Calculated properties

chalcopyrite silver aluminum ditelluride; HSE06; atomic volume: 30.8 Å³/atom [measured: volume = 29.31 Å³/atom (diffraction)]
calcium monoaluminate (No. 4); r²SCAN; atomic volume: 12.8 Å³/atom [measured: CaAl2O4 (P21/c): volume = 12.73 Å³/atom (diffraction)]
MgPt5Be4 (P4/mmm); r²SCAN; atomic volume: 12.2 Å³/atom
Mg₂HgZnSe₄ (No. 121); r2SCAN+rVV10; atomic volume: 25.7 Å³/atom
Cs₃Ag₃As₂ (No. 166); r2SCAN+rVV10; atomic volume: 32.1 Å³/atom
CdInAsS (No. 160); r2SCANh; atomic volume: 26.9 Å³/atom
LLGG (No. 230); r²SCAN; atomic volume: 13.9 Å³/atom
La2ZnTiO6 (P21/c); PBEsol; atomic volume: 12.2 Å³/atom [measured: volume = 12.33 Å³/atom (diffraction)]
Ba₃Fe₂TeO₉ (No. 186); r2SCAN+U; atomic volume: 13.8 Å³/atom
Ce₂ThO₆ (No. 71); r²SCAN; atomic volume: 13.8 Å³/atom
La₃SbN₂ (No. 12); r²SCAN; atomic volume: 24.2 Å³/atom
CdZn₂Te₃ (No. 9); r2SCAN+rVV10; atomic volume: 30.1 Å³/atom
MgZnS2 (Pna21); HSEsol; atomic volume: 20.8 Å³/atom
α-MnMoO4-type CrVO4 (C2/m); r2SCAN+U; atomic volume: 11.8 Å³/atom [measured: volume = 11.66 Å³/atom (293 K, diffraction)]
tetragonal BaNi2As2 (I4/mmm); r2SCAN+rVV10; atomic volume: 19.8 Å³/atom
PdIn6Sn2 (Amm2); r2SCAN+rVV10; atomic volume: 24.4 Å³/atom
Cu₂BeGeS₄ (No. 121); r²SCAN; atomic volume: 17.1 Å³/atom
BaAlGe (No. 187); r²SCAN; atomic volume: 28.5 Å³/atom
stannous sulfide (No. 36); r2SCAN+rVV10; atomic volume: 24.7 Å³/atom [measured: SnS (Pnma): volume = 24.19 Å³/atom (diffraction)]
Na₈Cu₅O₁₀ (No. 8); r²SCAN; atomic volume: 13.0 Å³/atom
Al₂SiTe (No. 33); r2SCAN+rVV10; atomic volume: 26.2 Å³/atom
chalcopyrite silver aluminum disulfide (No. 122); HSE06; atomic volume: 21.4 Å³/atom [measured: volume = 20.80 Å³/atom (diffraction)]
GaAl₃P₄ (No. 215); r²SCAN; atomic volume: 20.5 Å³/atom
Y2GeS (I41/amd); r²SCAN; atomic volume: 23.5 Å³/atom
CsTlO₂ (No. 166); r2SCAN+rVV10; atomic volume: 18.0 Å³/atom
W2O5 (P2/m); r2SCAN+U; atomic volume: 13.4 Å³/atom
LaHfSbO₆ (No. 149); HSE06; atomic volume: 14.4 Å³/atom
Dy₃CuSiS₇ (No. 173); r2SCAN+rVV10; atomic volume: 19.7 Å³/atom
LiMgVO4 (Cmcm); r2SCAN+rVV10; atomic volume: 10.6 Å³/atom [measured: volume = 10.80 Å³/atom (293 K, diffraction)]
BaHfN₂ (No. 129); r²SCAN; atomic volume: 17.9 Å³/atom
PbHfS3 (Pnma); r²SCAN; atomic volume: 24.3 Å³/atom [measured: volume = 23.40 Å³/atom (diffraction)]
NbAs3O8 (Pc); r2SCAN+rVV10; atomic volume: 11.9 Å³/atom